Calculated properties

| Formula | Space group | System | Method | Volume [Å³ per atom] | measured |
|---|---|---|---|---|---|
| white tin (Sn) | - | - | GGA-PBE | 28.4 | volume 27.06 Å³/atom (298 K, diffraction) |
| Ga₃N₂P | P6₃mc, hexagonal | under an applied pressure of 6 GPa | AM05 | 13.6 | - |
| Zn6P3As | R-3m | - | GGA-PBEsol | 18.3 | - |
| WSSe | P6̄m2, hexagonal | P6̄m2 site ordering, fraction of unlike pairs = 7% | GFN1-xTB (tight binding) | 17.8 | - |
| ordered Si₀.₅Ge₀.₅ | R3m, rhombohedral | biaxial ε∥ = +0.5%, (0001) plane | GFN1-xTB (tight binding) | 23.3 | - |
| rock-salt PbSe | - | under an applied pressure of 0.5 GPa | SevenNet-0 (machine-learned potential) | 29.8 | PbSe (Fm-3m) at ambient pressure: volume 28.71 Å³/atom (diffraction) |
| ordered CuIn₀.₅Ga₀.₅Te₂ | I4̄, tetragonal | - | MACE-MPA-0 (machine-learned potential) | 29.8 | - |
| HfSi2O6 | C2 | - | SevenNet-l3i5 (machine-learned potential) | 16.2 | - |
| GaAlO3 | R3c | at 5 GPa | MACE-MPA-0 (machine-learned potential) | 9.1 | - |
| W3MoSe8 | Imm2 | +1.6% biaxial strain in the (010) plane | MACE-MPA-0+D3(BJ) (machine-learned potential) | 21.1 | - |
| CdCoAsCl | R3m, rhombohedral | under an applied pressure of 1 GPa | PET-MAD-S 1.6 (machine-learned potential) | 19.8 | - |
| HfNbO₄ | I4₁/amd, tetragonal | biaxial ε∥ = +1.5%, (100) plane | GGA-PBE | 10.9 | - |